Computed values

Task: estimate the PBEsol result for Cu3Rh (Cmmm, No. 65).
Answer: electronic DOS in a window of about ±0.2 eV centered on the Fermi energy 0.711 states/eV per atom, average Fermi velocity 3.875 10⁵ m/s, shear modulus (VRH average) 69.88 GPa, isotropic Young's modulus in the Voigt–Reuss–Hill (VRH) scheme 187.4 GPa, intraband plasma frequency ω_p (isotropic average) 5.920 eV and direction-averaged resistivity scaling figure of merit (ρ_0λ) 7.211 10⁻¹⁶ Ω m²

Task: estimate the HSE06 result for Pb3SnS4 (C2/m).
Answer: theoretical minimum direct band gap 0.519 eV

Task: estimate the MS1 result for Hf3P4 (I-43d, No. 220).
Answer: electronic DOS in a window of about ±0.4 eV centered on the Fermi energy 0.154 states/eV per atom

Task: estimate the MACE-MPA-0 (machine-learned potential) result for NbIn3O4 (Imm2, No. 44).
Answer: formation energy per atom -1.6 eV/atom

Task: estimate the HSE06 result for famatinite Cu3SbS4 (I-42m) (remark: doubtful: it includes the strain energy of another functional's geometry).
Answer: formation energy per atom -0.3 eV/atom
Experimentally, it has a formation enthalpy of -248 kJ/mol, or -0.321 eV/atom (powder, 298 K, EMF).

Q: What does r2SCAN give for Ru2TaSi (P4/mmm, No. 123) (lattice parameters set to WRu2Si values)?
A: The electronic DOS in a window of about ±0.2 eV centered on the Fermi energy is 0.674 states/eV per atom, the average Fermi velocity is 5.033 10⁵ m/s, the intraband plasma frequency ω_p (isotropic average) is 6.579 eV, the ab-plane unscreened plasma frequency is 7.459 eV, the c-axis Drude plasma frequency is 4.310 eV and the direction-averaged resistivity scaling figure of merit (ρ_0λ) is 7.252 10⁻¹⁶ Ω m².

Q: What does PBEsol give for ScCu4In (F-43m)?
A: The mean atomic volume is 14 Å³/atom.

Q: What does PET-OMat-S (machine-learned potential) give for Ga2In3B2P7 (R3m, No. 160)?
A: The shear modulus (VRH average) is 38.85 GPa, the isotropic Young's modulus in the Voigt–Reuss–Hill (VRH) scheme is 99.17 GPa, the single-crystal elastic constant C11 is 112.3 GPa, the single-crystal elastic constant C12 is 51.15 GPa, the single-crystal elastic constant C13 is 41.15 GPa and the single-crystal elastic constant C33 is 184.2 GPa.

Q: What does rVV10 give for InSb3SeTe5 (Pm)?
A: The theoretical bandgap energy is 0.0 eV.

Task: estimate the r2SCAN result for AuPd2Zr (I4/mmm, No. 139) (remark: without LO-TO splitting).
Answer: maximum zone-center phonon frequency (no LO-TO splitting) 177 cm-1

Q: What does SCAN give for Tl2LaCsI6 (R3, No. 146)?
A: The direction-averaged hole mass m_h (harmonic mean) is 1.089 m_0.

Q: What does SCAN give for Ga2PtZr (Cmcm, No. 63)?
A: The theoretical bandgap energy is 0.0 eV.

Task: estimate the r2SCAN result for ordered In0.75Ga0.25Sb (P-4m2, No. 115) (remark: without LO-TO splitting).
Answer: maximum zone-center phonon frequency (no LO-TO splitting) 204 cm-1

Q: What does r2SCAN give for Na2SiN2 (C2/m, No. 12) (remark: without LO-TO splitting)?
A: The maximum zone-center phonon frequency (no LO-TO splitting) is 1276 cm-1.

Q: What does PBEsol give for VMgGe (P4/nmm, No. 129) (external pressure of 6 GPa)?
A: The electronic DOS in a window of about ±0.2 eV centered on the Fermi energy is 0.494 states/eV per atom.

Task: estimate the LDA result for stannite CZGSe (I-42m, No. 121).
Answer: mean atomic volume 21 Å³/atom
Experiment gives Cu2ZnGeSe4 (I-42m) a volume of 21.73 Å³/atom (diffraction).

Q: What does GFN1-xTB (tight binding) give for zinc-blende GaAs (F-43m) (+2.25% shear strain between [110] and [001]) (remark: without LO-TO splitting)?
A: The maximum zone-center phonon frequency (no LO-TO splitting) is 217 cm-1.
When unstrained GaAs (F-43m) is measured, the highest zone-centre phonon is 269.1 cm⁻¹ (polycrystal, 295 K, micro-Raman).

Q: What does r2SCAN give for zincblende zinc sulphide (F-43m, No. 216) (uniaxial strain ε = +2% along [110])?
A: The orientation-averaged phonon thermal conductivity at room temperature is 32.01 W/mK and the directionally averaged lattice thermal conductivity at room temperature without isotope scattering is 35.52 W/mK.
Measurements on unstrained ZnS (F-43m) find a thermal conductivity of 27.2 W/(m K) (298 K, multispectral-grade CVD).

Task: estimate the SCAN result for FeNaS2 (C2/m, No. 12) (remark: not the ground state; doubtful: it includes the strain energy of another functional's geometry).
Answer: formation energy per atom -0.7 eV/atom

Task: estimate the DD-r2SCANH result for ordered Sc0.5In0.25Ga0.25N (P3m1, No. 156) (uniaxial strain ε = -0.8% along [0001]).
Answer: theoretical minimum direct band gap 2.664 eV

Task: estimate the r2SCAN+D3(BJ)-ATM result for H2MgO2 (Cm, No. 8).
Answer: formation energy per atom -1.9 eV/atom
In experiments on H2MgO2 (P-3m1), the formation enthalpy is -924.54 kJ/mol (298.15 K).

Task: estimate the PBEsol result for GaAl2Mo3Sb3 (Fmm2, No. 42).
Answer: incompressibility 156 GPa

Q: What does r2SCAN give for TiCuIn (P63/mmc)?
A: The mean atomic volume is 17 Å³/atom.

Task: estimate the r2SCAN result for ordered Mg0.4Zn0.6O (I-4m2, No. 119) (external pressure of 6 GPa).
Answer: cell parameter a 3.193 Å, cell parameter along the c axis 22.34 Å, crystallographic density D_x 4.735 g/cm^3, average distance from each atom to its closest neighbor 1.945 Å, shortest bond length from Zn to its first coordination sphere 1.953 Å and largest Zn–ligand distance in the first coordination shell 1.956 Å

Q: What does PET-OMat-S (machine-learned potential) give for ordered Mg0.5Cd2.5Pt2Au (I4/mmm, No. 139)?
A: The mean atomic volume is 18 Å³/atom.

Task: estimate the MS-PBEl result for gallium (R-3m, No. 166) (external pressure of 1 GPa).
Answer: electronic DOS in a window of about ±0.4 eV centered on the Fermi energy 0.269 states/eV per atom

Task: estimate the PBEsol+D3 result for Te2P2Se (R-3m, No. 166) (remark: without LO-TO splitting).
Answer: maximum zone-center phonon frequency (no LO-TO splitting) 331 cm-1

Q: What does r2SCAN+D3(BJ)-ATM give for alpha-vanadium(V) oxide (Pmmn, No. 59) ([010]–[100] shear strain: +1.5%)?
A: The energy relative to the unstrained structure is 0.404 meV atom⁻¹ and the shear stress component is 0.691 GPa.

Task: estimate the HSE06 result for NaClF6 (R-3, No. 148) (remark: without LO-TO splitting).
Answer: maximum zone-center phonon frequency (no LO-TO splitting) 586 cm-1

Q: What does WC give for FePt2Hg (P4/mmm)?
A: The net spin moment is 0.9 μ_B/atom.

Task: estimate the PBEsol result for Co2Si (Fm-3m).
Answer: formation energy per atom -0.2 eV/atom
When Co2Si (Pnma) is measured, the formation enthalpy is -27.6 kcal/mol, or -0.399 eV/atom (298 K, listed as formation energy).

Q: What does PBEsol give for Sc3Hf2ZrNi6 (C2/m)?
A: The electronic DOS in a window of about ±0.4 eV centered on the Fermi energy is 0.862 states/eV per atom, the shear modulus (VRH average) is 46.35 GPa, the isotropic Young's modulus in the Voigt–Reuss–Hill (VRH) scheme is 125.2 GPa, the highest Gamma-point phonon wavenumber of the calculated cell is 239.6 cm-1, the Voigt-Reuss-Hill Poisson ratio ν_VRH is 0.351 and the longitudinal wave velocity of the polycrystalline aggregate is 4.910 km s⁻¹.